Calculated properties

When Sc2InAl2N5 in C2/m (+2% biaxial strain in the (001) plane) is calculated with DFT (r2SCAN), the maximum first-shell N–neighbour separation r_max is 2.354 angstrom and the strain perpendicular to the (001) plane is -1.228 %.

When Li2B in No. 166 (using the Mg2B cell parameters) is calculated with hybrid DFT (HSE06), the calculated band-gap energy is 0.00 eV.

Experimentally, unstrained Ni3Fe (Pm-3m) has a volume of 11.14 Å³/atom (diffraction). We ran hybrid DFT (HSE06) on L12 Ni3Fe (+1.2% (001) biaxial strain) and found that its volume is 11.4 Å³ per atom.

When Nb3Mo3Ge2Si in No. 189 is calculated with DFT (r2SCAN), the volume is 15.7 Å³ per atom.

We ran hybrid DFT (HSE06) on AgPN2 in No. 122 and found that its heat of formation is -0.10 eV atom⁻¹.

We ran r2SCAN-L on Zr2AlSb3 in No. 115 (remark: doubtful: it includes the strain energy of another functional's geometry) and found that its heat of formation is -0.60 eV atom⁻¹.

Experiment gives unstrained CoPt (P4/mmm) a net moment of 1.2 μB/atom. When fct CoPt (+1% [001] uniaxial strain) is calculated with LDA+SOC, the magnetic moment per atom is 1.04 μ_B/atom.

We ran DFT (PBEsol) on ordered Sn0.5Ge0.1Si0.4 in No. 44 and found that its volume is 27.1 Å³ per atom.

We ran hybrid DFT (HSE06) on HfAl5 in Cmmm and found that its volume is 16.9 Å³ per atom.

We ran DFT (PBEsol) on Li3Sc3Ag3Al2Ga in No. 44 and found that its shear modulus (VRH average) is 51.06 GPa, its modulus of elasticity (Hill average) is 127.0 GPa, its highest Gamma-point phonon wavenumber of the calculated cell is 399.5 cm⁻¹, its LiScAgAl–LiScAgGa mixing energy (F-43m endmembers as reference) is 0.197 meV atom⁻¹, its ν_H is 0.244 and its longitudinal acoustic velocity (polycrystalline average) is 5.432 km s⁻¹.

When TiIrZnAl in No. 216 is calculated with DFT (PBEsol) (remark: without LO-TO splitting), the highest-frequency Γ mode without LO–TO splitting is 297 cm⁻¹.

When Cu3VSe3Te in No. 160 is calculated with AM05+U, the m_e* is 2.08 m_0.

We ran DFT (r2SCAN) on CaZrCu2 in No. 123 and found that its heat of formation is -0.07 eV atom⁻¹.

We ran TASK on Cu2ZnPbSe4 in No. 121 and found that its density of states within about 0.2 eV of the Fermi energy is 0.282 states/eV per atom.

When Ta2Si in P63/mmc is calculated with DFT (LDA), the volume is 15.6 Å³ per atom.

We ran DFT (LDA) on Mo3IrCuAl3 in No. 156 (remark: doubtful: the average over energy may be far from the value at the Fermi level itself, and can even change the other way) and found that its density of states within about 0.2 eV of the Fermi energy is 0.531 states/eV per atom.

When InGa5As6 in No. 157 (+1.5% [11-20] uniaxial strain) is calculated with hybrid DFT (HSE06), the unit-cell edge length a is 7.030 angstrom, the unit-cell parameter c is 6.664 angstrom, the mass per unit volume is 5.265 g/cm^3, the mean nearest-neighbour distance is 2.477 angstrom, the shortest As–neighbor distance in the first coordination shell is 2.446 angstrom and the maximum first-shell As–neighbour separation r_max is 2.634 angstrom.

We ran PBEsol+SOC on Pd2B in No. 58 and found that its density of states within about 0.2 eV of the Fermi energy is 0.278 states/eV per atom.

When half-Heusler MgNiSb in F-43m is calculated with WC, the density of states within about 0.2 eV of the Fermi energy is 0.481 states/eV per atom and the average electron speed at the Fermi level is 6.756 10⁵ m/s.

We ran DFT (LDA) on ordered ZrS1.5Te0.5 in No. 156 and found that its density of states within about 0.2 eV of the Fermi energy is 0.276 states/eV per atom, its shear modulus (VRH average) is 19.10 GPa, its modulus of elasticity (Hill average) is 49.05 GPa, its second-order elastic constant C11 is 111.5 GPa, its second-order elastic constant C12 is 25.12 GPa and its second-order elastic constant C13 is 15.62 GPa.

We ran PET-OMat-S (machine-learned potential) on RhIr4Al5 in P4/mmm and found that its heat of formation is -0.98 eV atom⁻¹.

When Ca4TiN4 in No. 2 is calculated with r2SCAN50, the calculated band-gap energy is 5.01 eV.

When Co2N in No. 58 (+3.6% [001]/[100] shear strain) is calculated with r2SCAN+rVV10, the density of states within about 0.2 eV of the Fermi energy is 0.786 states/eV per atom, the energy relative to the unstrained structure is 4.293 meV atom⁻¹ and the shear component of the stress tensor is 4.316 GPa.

We ran hybrid DFT (HSE06) on Ag3AsSe4 in No. 215 and found that its volume is 26.6 Å³ per atom.